crystal & symmetry & case & experimental value & functional & remark & result \\
\hline
ordered SnS1.25Se0.75 & R3m, #160 & uniaxial strain ε = -0.75% along [1-100] & - & PET-OMAD-S (machine-learned potential) & - & elastic strain energy 0.261 meV per atom; uniaxial stress (+ tensile, − compressive) -0.495 GPa \\
Ru2Al9 & P21/c & at 3 GPa & - & DFT (PBE) & - & computed E_gap 0.00 eV \\
Mo6Fe4Co2B (molybdenum iron cobalt boride) & Fd-3m, #227 & - & - & DFT (PBE) & - & lattice constant a 10.91 angstrom \\
CaPbZr2O6 (calcium lead zirconium oxide) & Pmm2, #25 & - & - & MACE-MPA-0 (machine-learned potential) & - & mean atomic volume 15.0 Å³ per atom \\
Y3InN4 (yttrium indium nitride) & Cmmm, #65 & - & - & DFT-LDA & - & mean atomic volume 13.6 Å³ per atom \\
HfMn3Fe3SiGe5 & P2, #3 & (100) plane strained biaxially by -0.8% & - & r2SCAN meta-GGA & - & computed E_gap 0.00 eV \\
ordered Hf0.5Zr0.5O2 & P-4m2, #115 & at 4 gigapascals & - & DFT (PBEsol) & - & mean atomic volume 10.7 Å³ per atom \\
SrZrO3 (strontium zirconium oxide) & Cmcm, #63 & - & SrZrO3 (Pnma): volume = 13.79 Å³/atom (diffraction) & DFT (PBEsol) & - & mean atomic volume 13.7 Å³ per atom \\
Ta2VSi6 (tantalum vanadium silicide) & C222, #21 & (001) plane strained biaxially by +1.5% & - & SevenNet-l3i5 (machine-learned potential) & - & mean atomic volume 14.4 Å³ per atom \\
intermetallic Pt2Cu & I4/mmm, #139 & - & - & r²SCAN+rVV10 & doubtful: it includes the strain energy of another functional's geometry & formation energy from the elements -0.09 eV per atom \\
InGaP2 & Pmn21 & -1.5% biaxial strain in the (001) plane & - & DFT (PBE) & doubtful & static dielectric constant ε_0 13.8 \\
HfZrN2 & P3m1 & - & - & MS2 & doubtful: it includes the strain energy of another functional's geometry & E_rel (reference: P-6m2 ordering, 17% unlike pairs) -1.064 meV per atom \\
β-HgS & - & - & HgS (F-43m): highest zone-centre phonon = 177 cm⁻¹ (film, optical spectra) & PET-OMat-S (machine-learned potential) & without LO-TO splitting & top zone-centre optical mode 154 cm^-1 \\
GeSiCSn & P3m1, #156 & (0001) plane strained biaxially by -3% & - & MACE-MPA-0 (machine-learned potential) & - & elastic strain energy 20.18 meV per atom; mean biaxial stress (tension positive) -5.880 GPa \\
HfZrMo2O8 (hafnium zirconium molybdenum oxide) & C222, #21 & - & - & DFT (PBE) & - & computed E_gap 0.00 eV \\
rutile NbO2 & P42/mnm & - & - & r2SCAN meta-GGA & - & lowest zone-center optical phonon frequency (negative if imaginary) 103.4 cm^-1 \\
ordered Zr0.5Ti0.5Si & Pmc21, #26 & - & - & r2SCAN meta-GGA & - & lattice constant a 3.716 angstrom; lattice parameter b 10.30 angstrom; lattice constant c 6.798 angstrom; volumetric mass density 4.983 g/cm³; average nearest-neighbor distance 2.535 angstrom \\
AlGaMgO4 & R3m & - & - & DFT (PBE) & - & mean atomic volume 10.6 Å³ per atom \\
intermetallic Zn3Ga & Immm, #71 & (001) plane strained biaxially by -1% & - & DFT-LDA & - & computed E_gap 0.00 eV \\
Hf3Ge2 (hafnium germanide) & P4/mbm, #127 & - & - & r2SCAN meta-GGA & - & average DOS within approximately ±0.2 eV of the Fermi level 0.595 states/eV per atom \\
NaMnCu2F7 (sodium manganese copper fluoride) & C2/c, #15 & - & - & r2SCAN meta-GGA & - & net spin moment 0.00 μB/atom \\
MoPdGe (molybdenum palladium germanide) & P-62m, #189 & (10-10) plane strained biaxially by +3% & - & DFT (PBE) & - & average DOS within approximately ±0.2 eV of the Fermi level 0.852 states/eV per atom; elastic strain energy 19.94 meV per atom; mean biaxial stress (tension positive) 6.665 GPa \\
Nb2S5 (niobium sulfide) & Pbam, #55 & at 7.5 gigapascals & - & DFT (PBE) & - & average DOS within approximately ±0.4 eV of the Fermi level 0.443 states/eV per atom \\
Ti4Rh5Ni & P4/mmm & - & - & optB88-vdW & doubtful & maximum atom-resolved spin moment 0.001 μB \\
ordered ReSe1.5S0.5 & - & sheet, strained +1.5% along both in-plane axes & - & DFT (PBEsol) & - & average nearest-neighbor distance 2.428 angstrom; vertical distance between the top and bottom atoms 3.567 angstrom; shortest Se–neighbor distance in the first coordination shell 2.429 angstrom; maximum first-shell bond length around selenium 2.638 angstrom \\
ordered Ga0.8Al0.2As & R3m, #160 & - & - & GFN1-xTB (tight binding) & without LO-TO splitting & top zone-centre optical mode 332 cm^-1 \\
Sc2YAlN4 (scandium yttrium aluminum nitride) & Cm, #8 & - & - & B3LYP & - & computed E_g^dir 2.918 eV \\
CdZn3SSe3 & R3m, #160 & uniaxial strain ε = -1% along [1-100] & - & Stillinger-Weber (force field) & - & mean atomic volume 23.1 Å³ per atom \\
PdNi3Si4 (palladium nickel silicide) & Pm, #6 & +1% [100] uniaxial strain, lateral dimensions fixed & - & GFN1-xTB (tight binding) & doubtful: it relaxed to a cell whose proportions differ from the given one's by over 8% & elastic strain energy 0.725 meV per atom; uniaxial stress (+ tensile, − compressive) 1.636 GPa \\
Cs6CdZnBr10 & I-42m & +2% biaxial strain in the (001) plane & - & DFT (PBE) & - & mean atomic volume 43.7 Å³ per atom \\
NaBaCeAsO6 & F-43m, #216 & (001) plane strained biaxially by -3% & - & DFT (PBEsol) & - & computed E_gap 1.98 eV \\
ScZn2Te3Cl & P-6m2, #187 & - & - & HSE06 hybrid DFT & - & computed E_gap 0.57 eV \\